With r²SCAN+rVV10, we obtain for CaAs2O6 in P-31m an incompressibility of 138 GPa.
Calculations on Cs3MnBr5 in P63/mcm with r²SCAN+rVV10 yield a ρ_calc of 4.41 g/cm³, an energy above the convex hull of competing phases of 85 meV/atom and an energy of cohesion of 3.20 eV per atom. Experimentally, Cs3MnBr5 (Cs3CoCl5 type, I4/mcm) has a density of 3.95 g/cm³ (X-ray density, X-ray powder diffraction).
Calculations on Ta3W2Si3C in P63/mcm with PBE yield a net spin moment of 0.00 μB per atom.
Calculations on wolframite-type FeNbO4 with r²SCAN yield an average volume per atom of 10.9 Å³/atom. In the lab, it shows a volume of 10.82 Å³/atom (diffraction).
Calculations on BaAlBO4 in P63 with r²SCAN yield a ΔE_f of -3.08 eV per atom.
With HSE06's gap, shifted by Allen-Heine-Cardona theory (PBEsol) and a learned potential's expansion (of a structure that only it relaxed), we obtain for KTlBr2 in P4/mmm a computed band gap at 300 K of 2.96 eV.
Calculations on Pb4HgS5 in C2/m with r²SCAN+rVV10 yield an average volume per atom of 26.0 Å³/atom.
With DD-r²SCANH with spin-orbit coupling, we obtain for elpasolite Cs2NaYF6 in Fm-3m a computed band gap of 12.50 eV.